Simulation summary

| crystal | symmetry | theory | volume per atom [Å³ per atom] | measured |
|---|---|---|---|---|
| Au$_{3}$K$_{2}$ | P3$_{1}$21 | r²SCAN | 26.9 | Au3K2 (Immm): volume 27.04 Å³/atom (diffraction) |
| AlNaC | P6$_{3}$/mmc | r²SCAN | 15.1 | - |
| MnCsF$_{4}$ | P4/mbm | r2SCAN+U | 17.0 | MnCsF4 (P4/nmm): volume 16.66 Å³/atom (diffraction) |
| Co$_{2}$TeO$_{3}$Cl$_{2}$ | P2$_{1}$/m | r2SCAN+U+rVV10 | 16.5 | - |
| CdPtCl6 | R3 | r2SCAN+rVV10 | 24.7 | - |
| cubic CdS | F$\bar{4}$3m | r²SCAN | 25.4 | volume 24.81 Å³/atom (diffraction) |
| BaAg$_{2}$S$_{2}$ | I4/mmm | r2SCAN+rVV10 | 22.3 | BaAg2S2 (P-3m1): volume 23.97 Å³/atom (diffraction) |
| AgAsP$_{3}$Br | P2$_{1}$ | r²SCAN | 23.7 | - |
| Cr$_{3}$Mg$_{2}$Li$_{3}$O$_{8}$ | F222 | r2SCAN+U | 8.8 | - |
| RbTl2GaF6 | Fm-3m | r²SCAN | 18.1 | - |
| AlCu$_{4}$BaGe$_{3}$ | Cmcm | r²SCAN | 17.5 | - |
| GaFeRbAs$_{2}$ | I$\bar{4}$m2 | r²SCAN | 24.1 | - |